Simulation summary

DFT (r2SCAN) predicts that LiAt (F-43m, #216) has a formation enthalpy of -1.39 eV/atom. DFT-LDA gives Ti<sub>3</sub>Mn<sub>2</sub>Fe (P4/mmm, #123) (-3% (001) biaxial strain) a magnetic moment per atom of 0.00 μB per atom. DFT (PBEsol) gives CuGaSn (F-43m, #216) (in the NiGaSn lattice) an electronic density of states near the Fermi level (within about 0.2 eV) of 0.319 states/eV per atom and a ⟨v<sub>F</sub>⟩ of 11.46 10⁵ m/s. DFT-LDA predicts that PtAuAl<sub>4</sub> (P4/mmm, #123) (remark: doubtful) has an electronic density of states near the Fermi level (within about 0.4 eV) of 0.384 states/eV per atom. DFT (PBEsol) gives BaKAuF6 (C2) (lattice parameters set to BaAgAuF6 values) (remark: without LO-TO splitting) a highest optical phonon frequency at Γ of 629 cm⁻¹. DFT (PBEsol) gives chalcopyrite CuGaS<sub>2</sub> (-3% [110] uniaxial strain, lateral dimensions fixed) a lowest optical-branch frequency at the BZ center (negative for an imaginary mode) of 80.95 cm⁻¹. RPA@r²SCAN gives Mo<sub>2</sub>Ru (I4/mmm, #139) a formation enthalpy of 0.22 eV/atom. DSH predicts that KTaO3 (R-3) has a calculated minimum direct band gap of 8.074 eV. When KTaO3 (Pm-3m) is measured, the smallest direct gap is 4.35 eV (single crystal, spectroscopic ellipsometry). hybrid DFT (HSE06) gives Zn<sub>6</sub>S<sub>2</sub>TeSe<sub>3</sub> (P1, #1) (+0.75% strain applied along the [001] axis) a calculated band gap of 2.42 eV. MS0 gives LuOH (R-3m, #166) a directionally averaged hole effective mass (harmonic mean) of 0.790 mₑ. DFT (r2SCAN) gives GaAl<sub>2</sub>As<sub>3</sub> (Imm2, #44) (under an applied pressure of 1 GPa) a lowest optical-branch frequency at the BZ center (negative for an imaginary mode) of 84.78 cm⁻¹, an isotropic average of the lattice thermal conductivity tensor at 300 K of 48.28 W/m·K and an average lattice thermal conductivity of the isotopically pure crystal at 300 K of 49.00 W/m·K. DFT (PBEsol) gives ZrPdTe4 (P-3m1) (remark: doubtful) a ħω_p (directional average) of 2.953 eV, an in-plane Drude plasma frequency of 3.249 eV and a Drude plasma energy ħω_p along the c axis of 2.247 eV. DFT (PBEsol) gives KAg<sub>2</sub>VO<sub>4</sub> (I-42m, #121) (remark: doubtful) a direction-averaged optical dielectric constant of 5.319 and a zero-frequency electronic refractive index (directional average) of 2.306. LAK gives PdCd (Pm-3m, #221) an electronic density of states near the Fermi level (within about 0.2 eV) of 0.406 states/eV per atom. BEEF-vdW predicts that Pb<sub>4</sub>SSe<sub>2</sub>Te (P2/m, #10) (-1.6% (001) biaxial strain) has an E<sub>strain</sub> of 3.396 meV/atom and an average in-plane stress (tensile positive) of -1.071 GPa. PET-OMat-S (machine-learned potential) gives InB<sub>3</sub>P<sub>2</sub>Sb<sub>2</sub> (P3m1, #156) (remark: without LO-TO splitting) a highest optical phonon frequency at Γ of 682 cm⁻¹. DFT (r2SCAN) predicts that Pb2HfTiO6 (Imm2) (at 4 GPa) (remark: without LO-TO splitting) has a highest optical phonon frequency at Γ of 826 cm⁻¹. optB88-vdW predicts that HfPtPdCu (I-4m2, #119) (+2.4% (001) biaxial strain) (remark: doubtful) has an E<sub>strain</sub> of 10.65 meV/atom. r²SCAN+rVV10 gives MgZrN<sub>2</sub> (Pnma, #62) (in the MgTiN<sub>2</sub> lattice) a calculated band gap of 1.57 eV. DFT (r2SCAN) predicts that La2AgGa3 (Cm) has a formation enthalpy of -0.65 eV/atom. DFT (PBEsol) gives RbSrMg4 (F-43m) an intrinsic resistivity at 300 K of 31.3 μΩ cm. hybrid DFT (HSE06) predicts that CaPdAg<sub>4</sub> (F-43m, #216) has an electronic density of states near the Fermi level (within about 0.2 eV) of 0.246 states/eV per atom, a VRH shear modulus G of 29.93 GPa, an E<sub>VRH</sub> of 79.29 GPa, an elastic constant C<sub>11</sub> of 108.7 GPa, an elastic constant C<sub>12</sub> of 58.61 GPa and an elastic constant C<sub>44</sub> of 33.71 GPa. DFT (r2SCAN) gives MgSnSSe (C2/m) a volume of 22.9 Å³ per atom. DFT (PBEsol) gives MgBi<sub>4</sub>O<sub>8</sub> (P-1, #2) (-2% (001) biaxial strain) an E<sub>strain</sub> of 6.653 meV/atom and an average in-plane stress (tensile positive) of -3.636 GPa.